Calculated properties

formula	symmetry	case	theory	remark	result	lab value
Zr₃NiSi₄	Pm, monoclinic	lattice parameters set to Zr₃TiSi₄ values	DFT (PBE)	-	N(E) within ~0.2 eV of EF 0.562 states/eV per atom	-
TiNb	Cmmm	-	rev-vdW-DF2	-	N(E) within ~0.2 eV of EF 1.619 states/eV per atom; Fermi velocity averaged over the Fermi surface 3.883 10⁵ m/s	-
Hg₃As₂	Pn3̄m, cubic	-	DFT-LDA	-	N(E) within ~0.2 eV of EF 0.479 states/eV per atom	-
HoB2	P6/mmm	+2% biaxial strain in the (0001) plane, other dimensions held	DFT (PBE)	doubtful	N(E) within ~0.2 eV of EF 0.657 states/eV per atom; spin polarization ratio near the Fermi energy -48.56 %	-
YbMn₂Sb₂	P3̄m1, trigonal	(0001)-plane biaxial strain: -3%, cell clamped out of plane	DFT (PBE)	doubtful: the average over energy may be far from the value at the Fermi level itself, and can even change the other way	N(E) within ~0.2 eV of EF 0.826 states/eV per atom	-
Ti₂PtSe₂Te₄	P3m1, trigonal	-	r2SCAN meta-GGA	-	N(E) within ~0.2 eV of EF 0.417 states/eV per atom	-
Au₃Cu₃Sn₂	P6̄m2, hexagonal	(0001)-plane biaxial strain: -1%	r2SCAN meta-GGA	-	N(E) within ~0.2 eV of EF 0.251 states/eV per atom; half-trace of the in-plane stress tensor (compression negative) -0.814 GPa	-
cubic Laves phase YAl₂	-	-	rSCAN	-	N(E) within ~0.2 eV of EF 0.528 states/eV per atom	-
W2AuAl5	P4/mmm	+1% biaxial strain in the (001) plane	DFT (PBE)	doubtful	N(E) within ~0.2 eV of EF 0.201 states/eV per atom	-
TiRh	P4/mmm	-3% biaxial strain in the (110) plane	DFT (PBEsol)	-	N(E) within ~0.2 eV of EF 1.251 states/eV per atom; Fermi velocity averaged over the Fermi surface 3.516 10⁵ m/s	-
Cu₆AlGa	Pmm2, orthorhombic	P = 10 GPa	DFT (PBE)	-	N(E) within ~0.2 eV of EF 0.301 states/eV per atom	-
CoCu	Cmme, orthorhombic	-	LAK	-	N(E) within ~0.2 eV of EF 0.605 states/eV per atom; Fermi velocity averaged over the Fermi surface 4.776 10⁵ m/s; spin polarization ratio near the Fermi energy -52.71 %; largest on-site spin moment 2.023 μB	-
WMoC	P3m1	-4.5% uniaxial strain along [1-100]	WC	-	N(E) within ~0.2 eV of EF 0.505 states/eV per atom; Fermi velocity averaged over the Fermi surface 6.490 10⁵ m/s; strain energy 34.34 meV atom⁻¹; uniaxial tensile stress (negative in compression) -18.56 GPa	-
PtGeSb₂Te₅	P3m1, trigonal	(0001)-plane biaxial strain: -0.75%	rev-vdW-DF2	-	N(E) within ~0.2 eV of EF 0.593 states/eV per atom; strain energy 0.591 meV atom⁻¹; half-trace of the in-plane stress tensor (compression negative) -0.488 GPa	-
CuCoPtNi	Pmmm, orthorhombic	-	optB88-vdW	-	N(E) within ~0.2 eV of EF 1.344 states/eV per atom; spin polarization ratio near the Fermi energy -63.49 %; largest on-site spin moment 1.721 μB	-
In₂HfZrSi₂	P3̄m1, trigonal	-	DFT (PBE)	-	N(E) within ~0.2 eV of EF 0.744 states/eV per atom	-
SrPb₃	Pm3̄m, cubic	(001)-plane biaxial strain: -1%	DFT (PBEsol)	doubtful	N(E) within ~0.2 eV of EF 0.441 states/eV per atom; Fermi velocity averaged over the Fermi surface 4.687 10⁵ m/s; strain energy 1.041 meV atom⁻¹	-
NbO2	-	sheet	DFT (PBEsol)	-	N(E) within ~0.2 eV of EF 0.748 states/eV per atom	-
gamma′-NbCo₃	-	-	DFT-LDA	-	N(E) within ~0.2 eV of EF 1.003 states/eV per atom; Fermi velocity averaged over the Fermi surface 2.675 10⁵ m/s	-
Ba₂CoWO₆	Fm3̄m, cubic	-	DFT-LDA	-	N(E) within ~0.2 eV of EF 0.459 states/eV per atom; spin polarization ratio near the Fermi energy -99.73 %; largest on-site spin moment 2.527 μB	ordered moment = 2 μB (cubic double perovskite, rock-salt ordered, powder, for Co, 2 K, neutron diffraction)
HfSeTe	P6₃mc, hexagonal	-	PBE+D3(BJ)	-	N(E) within ~0.2 eV of EF 0.233 states/eV per atom	-
CaZn₂BiSb	Pmmm, orthorhombic	-	DFT (PBEsol)	-	N(E) within ~0.2 eV of EF 0.398 states/eV per atom	-
AlVC₂	P3m1, trigonal	-	DFT (PBE)	-	N(E) within ~0.2 eV of EF 0.268 states/eV per atom	-
TiNbV₂N₄	P3m1, trigonal	(0001)-plane biaxial strain: -4.5%, cell clamped out of plane	WC	-	N(E) within ~0.2 eV of EF 0.442 states/eV per atom	-